Calculations on Cd3MgO6Zn2 (Cm) with r2SCAN+rVV10 yield a theoretical largest energy gap near the Fermi level of 0.728 eV and a theoretical energy separation between the highest filled and lowest empty states of 0.728 eV. With hybrid DFT (HSE06), we obtain for a neutral Cu vacancy in LaCu2Ga3 (P6/mmm) (36-atom cell) a density of states N(E) averaged over approximately EF ± 0.4 eV of 0.271 states/eV per atom. Calculations on TiNbAlN (P-6m2) with DFT (r2SCAN) yield a cell parameter a of 3.002 angstrom, a cell parameter along the c axis of 13.91 angstrom, a calculated density of 5.562 g/cc, an average distance from each atom to its closest neighbor of 2.289 angstrom and a shortest nearest-neighbor distance of 2.062 angstrom. With BEEF-vdW, we obtain for AlIrRhZn (P-43m) an average volume per atom of 13.9 Å3/atom. Calculations on the (110) facet of NbRhRuSc (F-43m) (film 11.2 angstroms in thickness) with DFT (r2SCAN) yield an average distance from each atom to its closest neighbor of 2.658 angstrom, a separation of the film's two opposite outermost atomic planes of 9.602 angstrom and a shortest nearest-neighbor distance of 2.520 angstrom. With BEEF-vdW, we obtain for the (100) surface of Cd4ZnS4Te (I-4m2) (4.1 Å film) an IP of 5.35 eV. Calculations on the (10-10) facet of LiS2Sn (R-3m) (film 5.4 angstroms in thickness) with TASK yield a density of states N(E) averaged over approximately EF ± 0.2 eV of 0.104 states/eV per atom. Experimentally, LiGaS2 (Pna21) has a volume of 20.01 Å³/atom (diffraction). Calculations on lithium thiogallate (Cm) with vdW-DF3-opt1 yield an average volume per atom of 17.7 Å3/atom. With r2SCAN+SOC, we obtain for the (100) facet of Pb2Pt (I4/mcm) (film 13.9 angstroms in thickness) a theoretical band-gap energy of 0.00 eV. Calculations on Mn3CoNi4Al8 (I4/mmm) with rVV10 yield a density of states N(E) averaged over approximately EF ± 0.4 eV of 0.567 states/eV per atom, a spin polarization around the Fermi energy of -21.17 %, a modulus of rigidity (Hill average) of 70.56 GPa, a modulus of elasticity (Hill average) of 183.1 GPa, a highest Gamma-point phonon wavenumber of the calculated cell of 387.5 cm-1 and a maximum site-projected spin moment of 1.798 Bohr magnetons. With r2SCAN+D3(BJ)+SOC, we obtain for the (110) facet of CuGaHf2 (Fm-3m) (film 9.2 angstroms in thickness) an E_surf of 2.15 J/m². Calculations on C replacing B in BIn2LaRu2 (P4/mmm) (1-in-4 replacement) with DFT (r2SCAN) yield a density of states N(E) averaged over approximately EF ± 0.4 eV of 0.376 states/eV per atom. With hybrid DFT (HSE06), we obtain for Ru replacing Si in iron disilicide (P4/mmm) (1-in-16 replacement) (remark: doubtful: it includes the strain energy of another functional's geometry) a substitution energy E_sub of 0.99 eV. Calculations on Zn replacing Cu in Au2CuIn2Sn (P-4m2) (1-in-4 replacement) with DFT (r2SCAN) yield a cell parameter a of 4.563 angstrom, a cell parameter along the c axis of 6.387 angstrom, an average distance from the impurity site to the 4 nearest atoms of 2.713 angstrom and a change in average atomic volume of 0.625 %. Calculations on Ti replacing Al (site 1 of 2) in D022 tantalum trialuminide (Ti doping level: 6.67%) with vdW-DF-cx yield a density of states N(E) averaged over approximately EF ± 0.4 eV of 0.284 states/eV per atom. With PET-MAD-S 1.6 (machine-learned potential), we obtain for Ga2IrSc (Cmcm) a lowest zone-centre optic mode frequency (negative when imaginary) of 73.81 cm-1. With DFT (r2SCAN), we obtain for Ca2GaIrO6 (C2/m) a density of states N(E) averaged over approximately EF ± 0.4 eV of 0.320 states/eV per atom, a spin polarization around the Fermi energy of -81.38 % and a maximum site-projected spin moment of 0.932 Bohr magnetons. Calculations on Bi replacing Hg in Cd3HgS3Se (R3m) (1-in-4 replacement) with DFT (r2SCAN) yield a cell parameter a of 4.239 angstrom, a cell parameter along the c axis of 41.83 angstrom, an average distance from the impurity site to the 4 nearest atoms of 2.754 angstrom and a change in average atomic volume of 2.500 %. Calculations on a (11-20) film of CdInSbSe (≈9-Å-thick layer with the outermost Sb substituted by Bi, indices in the ordered crystal's lattice basis) with hybrid DFT (HSE06) yield a theoretical lowest direct bandgap of 1.710 eV. Calculations on Ge2Ta2Ti (P4/mbm) with PET-MAD-S 1.6 (machine-learned potential) yield a bulk modulus B0 of 157 GPa. With hybrid DFT (HSE06), we obtain for the (001) facet of Cl3K2Tl (Immm) (film 20.0 angstroms in thickness) a theoretical lowest direct bandgap of 4.808 eV. Calculations on the (110) facet of Ge3Te4 (C2/m) (film 11.4 angstroms in thickness) with DFT (LDA) (remark: doubtful: it includes the strain energy of another functional's geometry) yield an E_surf of 0.38 J/m². With hybrid DFT (HSE06), we obtain for Al3GaPd2Sc3 (P-6) (remark: doubtful: the cell and its end members may not have kept one structure) a mixing energy relative to Sc3Pd2Ga4 and Sc3Pd2Al4 in the P-6 structure of -34.91 meV atom⁻¹. Calculations on Ga replacing In (4-fold site) in CaIn4MnS8 (R3m) (1-in-8 replacement) with PBEsol+DMFT (remark: not the ground state) yield a largest screened d-shell local moment in the paramagnetic phase of 4.554 Bohr magnetons and a highest instantaneous on-site magnetic moment of the d electrons of 4.593 Bohr magnetons. Calculations on the (001) facet of Ag6Au5Ga (Immm) (film 17.9 angstroms in thickness) with HISS yield a density of states N(E) averaged over approximately EF ± 0.2 eV of 0.213 states/eV per atom. Calculations on a neutral Sb vacancy in CrSbSe (P2_13) (24 atoms per supercell) with hybrid DFT (HSE06) yield a theoretical largest energy gap near the Fermi level of 0.521 eV, a theoretical energy separation between the highest filled and lowest empty states of 0.521 eV, a total spin magnetic moment of the cell of 25 Bohr magnetons and a maximum site-projected spin moment of 3.548 Bohr magnetons. Calculations on a (010) film of Co6HfZn5 (~12 Å thick ({110} of the parent cubic lattice), outermost Zn replaced by Hg) with hybrid DFT (HSE06) (remark: doubtful) yield an E_vac − EF of 4.55 eV. Calculations on the (11-20) facet of I6MnSbTl (P312) (film 11.3 angstroms in thickness) with DFT (PBEsol) yield a total magnetic moment per atom of 0.56 μB/atom. With DFT (r2SCAN), we obtain for Cs2ScCoBr6 (P-3m1) a total magnetic moment per atom of 0.20 μB/atom. Calculations on the (110) surface of Sc5PdGa4 (P4/mmm) (7.0 Å film) with WC yield a theoretical band-gap energy of 0.00 eV. Calculations on TaNb12Sb3 (Pmmm) with DFT (PBEsol) yield a ΔEf of -0.26 eV per atom. With DFT (r2SCAN), we obtain for Pb substituting for Mg in CaMg2Ir (Cmcm) (1 in 16) a density of states N(E) averaged over approximately EF ± 0.4 eV of 0.445 states/eV per atom.